First-principles data

formula; space group; case; functional; remark; volume per atom [Å3/atom]; expt.
Ag3Cu3Bi2; Pmm2; -; DFT-PBE; -; 19.2; -
SnCa2O4; Pbam; -; MACE-MPA-0 (machine-learned potential); -; 13.5; volume = 13.02 Å³/atom (diffraction)
Li3FeN2; Ibam; +1.2% uniaxial strain along [010]; PET-OMat-S (machine-learned potential); -; 9.1; -
SnS2; I-42d; -; PET-MAD-S 1.6+D3(BJ) (machine-learned potential); -; 26.9; -
Ge3Si5; Cmm2; under 4 GPa pressure; DFT-PBE; -; 20.7; -
WS2; P63/mmc; -; CHGNet 0.3.0+D3(BJ) (machine-learned potential); -; 17.8; volume = 17.68 Å³/atom (diffraction)
ZnSn3O4; Pmm2; ordered, space group Pmm2, 35% unlike pairs; PBE+D3(BJ); -; 17.4; -
Cr4AlCuS8; F-43m; -; DFT-PBE; -; 17.7; -
PdPtS2; Pmmm; Pmmm order with 33% unlike pairs; DFT-PBE; -; 19.2; -
Ge2Si5C5; Cm; at 16 GPa; DFT-r2SCAN; doubtful: the cells may differ in a second way, such as a distortion that only some of them made, so their differences needn't come from the stated change; 11.7; -
SnIn; P63/mmc; -; WC; -; 28.7; -
Bi3TeSe2; P-3m1; +1.5% biaxial strain in the (0001) plane; PBE+D3(BJ); -; 30.8; -
TiZrO4; Cmmm; +1.6% equibiaxial strain in (100); rigid-ion Morse (force field); -; 11.9; -
CdNaSb; Pnma; -; SevenNet-0 (machine-learned potential); -; 28.1; -
Zr2SrBaO6; Imm2; -3% equibiaxial strain in (010); SevenNet-l3i5+D3(BJ) (machine-learned potential); -; 14.0; -
L12 Pt3Ti; -; +0.5% equibiaxial strain in (110); DFT-PBE; -; 15.4; unstrained Pt3Ti (Pm-3m): volume = 14.80 Å³/atom (diffraction)